compound, symmetry, case, functional, remark, result, experimental value
ordered W0.25Mo0.75S2, Cm, uniaxially strained by +1.5% along [001], PBE+D3(BJ), -, min. optical phonon freq. at Γ (imag. as negative) 34.70 cm^-1; mean electronic dielectric constant ε∞ 12.88; mean long-wavelength refractive index 3.588, -
As2Ga2InN, P3m1, -, PET-OMAD-S (machine-learned potential), -, "elastic stiffness constant C44 28.23 GPa; Poisson's ratio from the Hill-averaged bulk and shear moduli 0.359; hardness (Vickers, empirical estimate) 3.382 GPa; longitudinal wave speed cL in a polycrystal 4.229 km s⁻¹; transverse sound velocity vt of the polycrystalline aggregate 1.984 km s⁻¹; θD from elastic constants 243.6 K", -
Sb7Sn, R3m, -, PBE, -, unit-cell parameter a 8.668 Å; c-axis length 11.66 Å; density 6.373 g cm⁻³; average nearest-neighbor distance ⟨dNN⟩ 2.935 Å; min. Sb–1NN distance 2.922 Å; longest Sb–neighbour distance in the first coordination sphere 3.452 Å, -
ZrSiO4, P321, on the lattice of GeSiO4, PBE, -, calculated band gap 4.56 eV, "unstrained ZrSiO4 (body-centred tetragonal, I41/amd): band gap = 6.5 eV (approximate experimental value)"
PtS2, -, "sheet, +2.4% biaxial strain in its plane", rSCAN, -, E_vac − E_VBM 6.68 eV, -
θ-Al2Cu, -, -, PBEsol, -, unit-cell parameter a 5.996 Å; c-axis length 4.833 Å; density 4.492 g cm⁻³; average nearest-neighbor distance ⟨dNN⟩ 2.511 Å; min. Cu–1NN distance 2.416 Å; longest Cu–neighbour distance in the first coordination sphere 2.558 Å, "a = 6.07, c = 4.87 Å (θ), density = 4.27 g/cm³ (θ)"
hexagonal Na3Sb, -, uniaxially strained by +1% along [1-100], vdW-DF-cx, -, min. optical phonon freq. at Γ (imag. as negative) 48.55 cm^-1, -
C3NZr4, R-3m, -, r2SCAN, doubtful: it includes the strain energy of another functional's geometry, E_form -1.34 eV per atom, -
Hg2Mg5S6Te, R3m, -, PET-OMat-S (machine-learned potential), -, Hill-averaged shear modulus GH 17.21 GPa; Hill Young's modulus EH 46.23 GPa; elastic stiffness constant C11 77.33 GPa; elastic stiffness constant C12 37.58 GPa; elastic stiffness constant C13 32.18 GPa; elastic stiffness constant C33 83.64 GPa, -
Ta2NbPN2, Pm, -, PBEsol, -, D(E) averaged from about 0.2 eV below to about 0.2 eV above EF 0.241 states/eV per atom, -
LiTi3Se6, P-3m1, -, r2SCAN+rVV10, -, D(E) averaged from about 0.2 eV below to about 0.2 eV above EF 0.390 states/eV per atom, -
Ni7RuSi4, P-3m1, -, PET-OMat-S (machine-learned potential), -, atomic volume 11.2 Å3/atom, -
4H-SiC, P63mc, -1% biaxial strain in the (11-20) plane, GW (G₀W₀@PBEsol), -, calculated band gap 3.00 eV, "unstrained SiC (4H, P63mc): band gap = 3.2 eV (indirect)"
ordered Si0.5Ge0.25Sn0.25, P-6m2, -1.2% biaxial strain parallel to (0001), PBEsol, -, unit-cell parameter a 4.004 Å; c-axis length 13.53 Å; density 4.377 g cm⁻³; average nearest-neighbor distance ⟨dNN⟩ 2.443 Å; min. Si–1NN distance 2.379 Å; longest Si–neighbour distance in the first coordination sphere 2.586 Å, -
MoSeTe, P-6m2, applied [11-20]–[1-100] shear of +1.8%, HSE06@PBE, -, calculated minimum direct band gap 1.092 eV, -
Rb3Ca2Cl7, I4/mmm, -, PBEsol, -, calculated minimum direct band gap 5.078 eV, -
ordered Mg0.5Zn0.5O, P3m1, -0.5% biaxial strain parallel to (0001), rigid-ion Morse (force field), -, atomic volume 11.8 Å3/atom, -
Pb2SbBr, P3m1, +0.75% biaxial strain in the (0001) plane, PBEsol, -, calculated minimum direct band gap 0.654 eV, -
ordered Sn0.25Ge0.125Si0.625, Cm, -, LAK, -, calculated minimum direct band gap 0.290 eV, -
Ru2ClBr5, Amm2, -1.5% uniaxial strain along [100], PBE+D3(BJ), -, "D(E) averaged from about 0.2 eV below to about 0.2 eV above EF 0.710 states/eV per atom; total energy per atom referenced to zero strain 1.336 meV atom⁻¹; uniaxial stress (+ tensile, − compressive) -1.327 GPa", -
RbLiClBr, R3m, -, PBEsol, -, E_form -1.77 eV per atom, -
Ga4S2SeTe, Fmm2, -, r2SCAN, doubtful: the gap is so narrow that the bands may be inverted, average electron effective mass 0.35 m_e, -
Cu2Ga2S3Se, C2, -, PBE, doubtful: it includes the strain energy of another functional's geometry, E_form -0.55 eV per atom, -
Bi3SbSe6, -, "ultrathin sheet, uniaxially strained in-plane by +1%, normal to a shortest lattice vector", PBEsol, -, E_vac − E_VBM 5.75 eV, -
NbO6Sn2Zr, R3m, -, PBEsol, -, density 6.144 g cm⁻³; average nearest-neighbor distance ⟨dNN⟩ 2.079 Å; unit-cell parameter a 5.780 Å; c-axis length 14.50 Å; average nearest-neighbor distance at the 6-coordinate Nb site 2.030 Å, -
CCrS, Pmn2_1, uniaxially strained by -1% along [001], PBEsol, -, "D(E) averaged from about 0.2 eV below to about 0.2 eV above EF 0.635 states/eV per atom; total energy per atom referenced to zero strain 1.147 meV atom⁻¹; uniaxial stress (+ tensile, − compressive) -3.208 GPa", -
S2Zr, P2_1/c, -, PBEsol, -, average electron effective mass 0.55 m_e, -
Zr2CP, P4/mmm, -, r2SCAN, -, calculated band gap 0.00 eV, -
CdIr4, R-3m, +0.75% biaxial strain parallel to (0001), r2SCAN, -, D(E) averaged from about 0.2 eV below to about 0.2 eV above EF 0.891 states/eV per atom; total energy per atom referenced to zero strain 3.160 meV atom⁻¹; half-trace of the in-plane stress tensor (compression negative) 4.409 GPa, -
InBN2, P3m1, -, PBEsol, -, E_form 0.05 eV per atom, -
rocksalt AsGa, -, -, PET-MAD-S 1.6 (machine-learned potential), -, atomic volume 18.9 Å3/atom, AsGa (F-43m): volume = 22.59 Å³/atom (diffraction)
GdNiPb, Pnma, -, PBE+U, -, highest spin magnetic moment among all atomic sites 6.930 μB, -